{"formula": "Cr2Ni3Zn", "sg": "P4/mmm", "xc": "MACE-MPA-0 (machine-learned potential)", "lowest optical phonon at the zone centre (negative if imaginary) [cm⁻¹]": 58.69}
{"formula": "NiNa2O2", "sg": "#139", "xc": "PBE", "lowest optical phonon at the zone centre (negative if imaginary) [cm⁻¹]": 112.3}
{"formula": "germanium-II", "xc": "PBE", "lowest optical phonon at the zone centre (negative if imaginary) [cm⁻¹]": 69.15}
{"formula": "zinc(II) selenide", "sg": "#129", "xc": "PBEsol+D3(BJ)-ATM", "lowest optical phonon at the zone centre (negative if imaginary) [cm⁻¹]": 79.97}
{"formula": "D019 Mg0.25Cd0.75", "xc": "PBE", "lowest optical phonon at the zone centre (negative if imaginary) [cm⁻¹]": 51.56}
{"formula": "ZrNbN2", "sg": "P4/mmm", "case": "+2.4% biaxial strain in the (001) plane", "xc": "PBE", "lowest optical phonon at the zone centre (negative if imaginary) [cm⁻¹]": 133.6}
{"formula": "anatase-type SnO2", "sg": "I41/amd", "xc": "PBE", "lowest optical phonon at the zone centre (negative if imaginary) [cm⁻¹]": 141.6, "mean electronic relative permittivity": 4.302, "observed": "SnO2 (P42/mnm): electronic permittivity = 4.05 (average over crystal directions)"}
{"formula": "ScMgSe2I", "sg": "#119", "xc": "PET-OMAD-S+D3(BJ) (machine-learned potential)", "lowest optical phonon at the zone centre (negative if imaginary) [cm⁻¹]": 28.60}
{"formula": "Th3Si2", "sg": "#127", "case": "+2% biaxial strain in the (100) plane, other dimensions held", "xc": "SevenNet-l3i5 (machine-learned potential)", "lowest optical phonon at the zone centre (negative if imaginary) [cm⁻¹]": 55.22}
{"formula": "HgZnTe2", "sg": "R3m", "xc": "LDA", "lowest optical phonon at the zone centre (negative if imaginary) [cm⁻¹]": 28.89}
{"formula": "YbNaSe2", "sg": "#166", "xc": "PBE", "lowest optical phonon at the zone centre (negative if imaginary) [cm⁻¹]": 102.4}
{"formula": "WTaO4", "sg": "#65", "xc": "PET-OMAD-S (machine-learned potential)", "lowest optical phonon at the zone centre (negative if imaginary) [cm⁻¹]": 116.8}
{"formula": "rosiaite-type NiSb2O6", "sg": "P-31m", "xc": "r2SCAN+rVV10", "lowest optical phonon at the zone centre (negative if imaginary) [cm⁻¹]": 110.2}
{"formula": "ordered In0.5Ga0.5N", "sg": "#115", "case": "+3.6% shear strain between [110] and [001]", "xc": "PBEsol", "lowest optical phonon at the zone centre (negative if imaginary) [cm⁻¹]": 145.9}
{"formula": "CuPt-ordered In0.5Ga0.5Sb", "xc": "MACE-MPA-0 (machine-learned potential)", "lowest optical phonon at the zone centre (negative if imaginary) [cm⁻¹]": 41.20}
{"formula": "Ti2Mo2C3", "sg": "R3m", "xc": "PET-OMat-S (machine-learned potential)", "lowest optical phonon at the zone centre (negative if imaginary) [cm⁻¹]": 71.70}